DFT results

With OFR2, we obtain for CoPt5 in P4/mmm a cell volume per atom of 14 Å3/atom.
With PET-OMat-S (machine-learned potential), we obtain for Ba4NiAgO8 in Cmmm (-2% uniaxial strain along [100]) a cell volume per atom of 16 Å3/atom.
Calculations on Ru2NiAl2 in I4mm (-2.4% uniaxial strain along [001]) with r2SCAN yield a cell volume per atom of 13 Å3/atom.
With LDA, we obtain for CaAs in P63/mmc (started as NiAs type) a cell volume per atom of 24 Å3/atom. In the lab, CaAs (P-62m) shows a volume of 26.39 Å³/atom (diffraction).
With MACE-MPA-0 (machine-learned potential), we obtain for Pd2AuNiSn4 in P-3m1 a cell volume per atom of 21 Å3/atom.
Calculations on orthorhombic CsPbBr3 in Pnma with PET-MAD-S 1.6 (machine-learned potential) yield a cell volume per atom of 38 Å3/atom. As measured, CsPbBr3 (Pnma) has a volume of 39.83 Å³/atom (diffraction).
Calculations on Li7Cu in Fm-3m with BEEF-vdW yield a cell volume per atom of 17 Å3/atom.
With MS-B86bl, we obtain for L12 VCo3 a cell volume per atom of 11 Å3/atom. When VCo3 (P6/mmm) is measured, the volume is 11.21 Å³/atom (diffraction).
With PBEsol, we obtain for In9SnBi2 in P4/mmm a cell volume per atom of 27 Å3/atom.
Calculations on Mn3IrCu2Al3 in P-62m (at 12 GPa) with MACE-MPA-0 (machine-learned potential) yield a cell volume per atom of 13 Å3/atom.
Calculations on CoNiZrSi2 in F222 with r2SCAN yield a cell volume per atom of 13 Å3/atom.
With PBEsol, we obtain for Sc4SbTe3S in Cm a cell volume per atom of 25 Å3/atom.